Cr5B3 (space group I4/mcm)
functional: DFT (LDA)
lattice constant a: 5.344 angstrom
cell length c: 9.765 angstrom
experimental value: a = 5.46 Å (Cr5B3 type)

perovskite TbScO3
functional: vdW-DF3-opt2
lattice constant a: 5.730 angstrom
b: 7.892 angstrom
cell length c: 5.428 angstrom
experimental value: a = 5.729, b = 7.917, c = 5.465 Å (diffraction, on the paper's own axes)

HoRh2 (space group Fd-3m)
functional: revTPSS
lattice constant a: 7.427 angstrom
experimental value: a = 7.426 Å (C15 Cu2Mg type)

fcc Cu
functional: PBE+D3
lattice constant a: 3.563 angstrom
experimental value: a = 3.615 Å (polycrystal, electropolished, commercial-purity copper M1, X-ray diffraction)

zinc-blende BeSe (space group F-43m)
functional: DFT (LDA)
lattice constant a: 5.082 angstrom
experimental value: a = 5.14 Å (cF8)

CeRu4Sb12 (space group Im-3)
functional: r2SCAN+D3
lattice constant a: 9.277 angstrom
experimental value: a = 9.266 Å (filled skutterudite)

strontiofluorite (SrF2)
functional: r2SCAN0
lattice constant a: 5.767 angstrom
experimental value: a = 5.8 Å

alpha-ZrW2O8
functional: DFT (r2SCAN)
lattice constant a: 9.210 angstrom
experimental value: a = 9.159 Å (cubic)

3R-ZrCl2 (space group R3m)
functional: DFT (PBE)
lattice constant a: 3.413 angstrom
cell length c: 22.530 angstrom
experimental value: a = 3.382, c = 19.378 Å (3-layer polytype, single crystal, single-crystal X-ray diffraction)

full-Heusler Co2MnGe
functional: DFT (PBE)
lattice constant a: 5.732 angstrom
experimental value: a = 5.75 Å (polycrystal, X-ray diffraction)

Cu3Au-type Pd3Pb
functional: vdW-DF2
lattice constant a: 4.279 angstrom
experimental value: a = 4.021 Å (Cu3Au type, alloy in Pd3Pb + Pd3Pb2 two-phase field, X-ray diffraction)

PtS (space group P42/mmc)
functional: DFT (PBEsol)
lattice constant a: 3.477 angstrom
cell length c: 6.069 angstrom
experimental value: a = 3.47, c = 6.1 Å (cooperite)

CoSb3 skutterudite
functional: BLYP
lattice constant a: 9.329 angstrom
experimental value: a = 9.039 Å (skutterudite, 298 K)

chalcopyrite ZnSiAs2
functional: B3LYP
lattice constant a: 5.704 angstrom
cell length c: 11.097 angstrom
experimental value: a = 5.61, c = 10.88 Å (chalcopyrite, 298 K)

B2 HfRu (space group Pm-3m)
functional: optB86b-vdW
lattice constant a: 3.222 angstrom
experimental value: a = 3.225 Å (diffraction)

rocksalt SmS, 4f electrons treated as valence
functional: DFT (r2SCAN)
lattice constant a: 5.842 angstrom
experimental value: a = 5.97 Å

Eu3Fe5O12 (space group Ia-3d)
functional: DFT (PBEsol)
lattice constant a: 12.323 angstrom
experimental value: a = 12.498 Å (garnet)

TaCl5 (space group C2/m)
functional: DFT (r2SCAN)
lattice constant a: 18.896 angstrom
b: 18.106 angstrom
cell length c: 6.022 angstrom
β angle: 90.57 degrees

PdGa (space group P213)
functional: revPBE+D3
lattice constant a: 4.864 angstrom
experimental value: a = 4.89 Å (powder X-ray diffraction)

HfPtSn (space group F-43m)
functional: LAK
lattice constant a: 6.410 angstrom
experimental value: a = 6.31 Å (diffraction)

Heusler Mn2VGa (space group Fm-3m)
functional: vdW-DF2
lattice constant a: 5.928 angstrom
experimental value: a = 6.095 Å (diffraction)

C15 HoPt2
functional: hybrid DFT (HSE06)
lattice constant a: 7.605 angstrom
experimental value: a = 7.591 Å (powder X-ray diffraction)

olivine-type Tm2ZnS4
functional: MS2
lattice constant a: 13.289 angstrom
b: 7.724 angstrom
cell length c: 6.234 angstrom
experimental value: a = 13.308, b = 7.769, c = 6.285 Å (diffraction, on the paper's own axes)

CrB-type YSi
functional: HSE06+D3
lattice constant a: 4.214 angstrom
b: 10.385 angstrom
cell length c: 3.761 angstrom
experimental value: a = 4.25, c = 3.83 Å (on the paper's own axes)